DFT results

1. wurtzite AlN (P63mc), +1.5% uniaxial strain along [11-20], other dimensions held: GGA-PBEsol (remark: without LO-TO splitting) highest phonon wavenumber at q = 0 (without LO–TO splitting) 705 cm⁻¹ [lab value: AlN (F-43m): highest zone-centre phonon 646 cm⁻¹ (film, infrared spectroscopic ellipsometry)]
2. tetragonal ordered PbSn0.5Ge0.5 (P-4m2, #115): DFT-LDA K0 42 GPa
3. GePbCSn (P3m1): SCAN (remark: doubtful) DOS near EF (about ±0.4 eV) 0.320 states/eV per atom
4. rhombohedral ordered CdSe0.5Te0.5 (R-3m, #166): GGA-PBEsol atomic volume 24.7 Å^3/atom
5. HfZrTi2Cr8 (P3m1): PET-OMat-S (machine-learned potential) G_VRH 53.41 GPa, E_Hill 146.0 GPa, C11 262.7 GPa, C12 144.0 GPa, C13 139.4 GPa, C33 271.2 GPa
6. tetragonal CoAl3 (P4/mmm, #123): r²SCAN DOS near EF (about ±0.2 eV) 0.404 states/eV per atom
7. tetragonal ordered In0.75Ga0.25Se (I-42m, #121), +0.5% biaxial strain in the (001) plane: DFT-LDA energy difference ΔE with respect to the unstrained lattice 0.241 meV atom⁻¹, average in-plane stress (tensile positive) 0.311 GPa
8. tetragonal ordered Zr0.5Hf0.5O2 (P4/mmm, #123): HSE calculated lowest direct bandgap 5.019 eV